We ran PBEsol on CsGeClI₂ in #47 and found that its hole effective mass (harmonic mean over directions) is 0.335 mₑ, its Voigt–Reuss–Hill shear modulus is 11.54 GPa, its Young's modulus E in the Hill approximation is 29.44 GPa, its ν (Hill average) is 0.276 and its longitudinal sound velocity v_l (polycrystalline) is 2.864 km/s. When SiO₂ in #15 is calculated with non-SCC DFTB (tight binding), the atomic volume is 14 Å³/atom. In experiments on it, the volume is 17.22 Å³/atom (diffraction). We ran PBEsol on pyrite-type MgTe2 in Pa-3 (+1.5% biaxial strain in the (111) plane) and found that its cell length a is 7.044 Å, its D_calc is 5.314 g cm⁻³, its average nearest-neighbor distance is 2.830 Å, its minimum first-shell coordination distance d_min of Mg is 2.940 Å, its d_max from Mg to its first coordination shell is 2.965 Å and its strain perpendicular to the (111) plane is -1.108 %. Experimentally, unstrained MgTe2 (Pa-3) has a = 7.025 Å (diffraction). When RuRhAl2 in Pm is calculated with SCAN (remark: doubtful: it includes the strain energy of another functional's geometry), the structural energy difference relative to the P2/m form is -5.55 meV/atom. We ran PBEsol on HgZnS2 in Cm and found that its enthalpy of formation is -0.5 eV/atom. We ran TPSS on gamma-Si₃N₄ and found that its theoretical smallest direct gap is 3.455 eV. In experiments on it, the band gap is 4.85 eV (powder, soft X-ray emission and absorption). We ran PBE+D3(BJ) on AlBNAs in #187 (remark: doubtful) and found that its one-third of the trace of the high-frequency dielectric tensor is 10.86 and its static refractive index n(0) averaged over directions is 3.295. When zinc blende MgSe in #216 is calculated with PBEsol, the bulk modulus is 48 GPa. Experiment gives MgSe (Fm-3m) a bulk modulus of 62.8 GPa (powder, energy-dispersive X-ray diffraction under pressure). We ran PBE on an isolated sheet of ZrSe₂ and found that its theoretical smallest direct gap is 1.125 eV. We ran PBE on PbCs₂GeCl₆ in #123 and found that its theoretical band-gap energy is 1.4 eV. We ran PBE on CsCl-type CsBr in Pm-3m (at 1.5 GPa) and found that its theoretical band-gap energy is 4.7 eV. Measurements on CsBr (Pm-3m) at ambient pressure find a band gap of 7.3 eV. When NiIrSi₂ in #99 is calculated with LDA, the enthalpy of formation is -0.6 eV/atom. We ran GW (G0W0@PBE) on 3R-MoSSe in #160 and found that its theoretical band-gap energy is 1.0 eV. In experiments on MoSSe (Janus 1H monolayer, P3m1), the optical gap is 1.75 eV (monolayer, 77 K, photoluminescence). We ran PET-OMat-S (machine-learned potential) on Ge5C3 in P-43m (+2% uniaxial strain along [001]) and found that its lowest zone-center optical phonon frequency (negative if imaginary) is 139.3 cm-1. When GaCuCl₄ in #65 (at 2 GPa) is calculated with PBEsol+D3, the theoretical band-gap energy is 0.2 eV. When Sn₂CuAgNi₄ in #123 is calculated with PBEsol, the bulk modulus is 164 GPa. We ran PBE on rock salt TbN (+1.6% uniaxial strain along [111]) (remark: doubtful) and found that its electronic density of states near the Fermi level (within about 0.2 eV) is 1.030 states/eV per atom and its spin polarisation near the Fermi level is -93.51 %. We ran LDA on Ni₄Ti₃ in #148 (+2.25% shear strain between [11-20] and [1-100]) and found that its electronic density of states near the Fermi level (within about 0.4 eV) is 0.902 states/eV per atom. When VTaSi₂ in #166 is calculated with r2SCAN, the N(E_F) is 0.709 states/eV per atom and the Fermi velocity averaged over the Fermi surface is 4.688 10⁵ m/s. When ordered Cd₀.₆Zn₀.₄O in #166 (on the lattice of Mg3Zn2O5) is calculated with PBEsol, the average nearest-neighbor distance is 2.085 Å and the average distance from the Cd site to its 6 nearest neighbors is 2.187 Å. We ran PET-OMat-S (machine-learned potential) on Hf₃Mn₃YGe₆ in #183 and found that its lowest zone-center optical phonon frequency (negative if imaginary) is 26.40 cm-1. When TiO₂ in #227 (-1.5% biaxial strain in the (001) plane) is calculated with PBE, the theoretical smallest direct gap is 3.230 eV. Experimentally, unstrained TiO2 (anatase, I41/amd) has a smallest direct gap of 3.98 eV (experiment quoted from earlier work). When Au₃CsSe₂ in #164 (-2.25% biaxial strain in the (10-10) plane, other dimensions held) is calculated with r2SCAN, the lowest zone-center optical phonon frequency (negative if imaginary) is 38.93 cm-1. We ran r2SCAN on ordered Ta₀.₃₇₅Nb₀.₆₂₅N in #156 and found that its atomic volume is 11 Å³/atom. We ran CHGNet 0.3.0 (machine-learned potential) on Ta4CN3 in R-3m (at 2.5 GPa) and found that its atomic volume is 11 Å³/atom. We ran r2SCAN+D4 on Al2PAs in R3m (+3% uniaxial strain along [0001], other dimensions held) and found that its hole effective mass (harmonic mean over directions) is 0.302 mₑ, its energy difference ΔE with respect to the unstrained lattice is 9.865 meV/atom and its σ (uniaxial, tension positive) is 4.848 GPa. We ran optB88-vdW on MoAs₂ in #12 (started as C2) (remark: doubtful: it includes the strain energy of another functional's geometry) and found that its enthalpy of formation is -0.2 eV/atom. When Cu3PTe4 in I-42m is calculated with MACE-MPA-0 (machine-learned potential), the Voigt–Reuss–Hill shear modulus is 16.14 GPa, the Young's modulus E in the Hill approximation is 43.55 GPa, the second-order elastic constant C11 is 64.11 GPa, the second-order elastic constant C12 is 39.83 GPa, the second-order elastic constant C13 is 39.95 GPa and the second-order elastic constant C33 is 66.07 GPa. We ran LDA on an isolated sheet of SnPbO₂ and found that its hole effective mass (harmonic mean over directions) is 3.734 mₑ. We ran rev-vdW-DF2 on InGaBN₃ in #156 and found that its enthalpy of formation is 0.4 eV/atom. We ran PBE on AlLaO₃ in #140 (-1.5% uniaxial strain along [001]) and found that its cell length a is 5.411 Å, its c-axis length is 7.557 Å, its D_calc is 6.421 g cm⁻³, its average nearest-neighbor distance is 2.032 Å, its minimum first-shell coordination distance d_min of Al is 1.889 Å and its d_max from Al to its first coordination shell is 1.927 Å. In the lab, unstrained AlLaO3 (perovskite, R-3c) shows a density of 6.532 g/cm³ (from unit-cell volume). When ordered AlTe₀.₅Se₀.₅ in #160 is calculated with PBE+D3(BJ) (remark: doubtful), the c-axis length is 24.97 Å.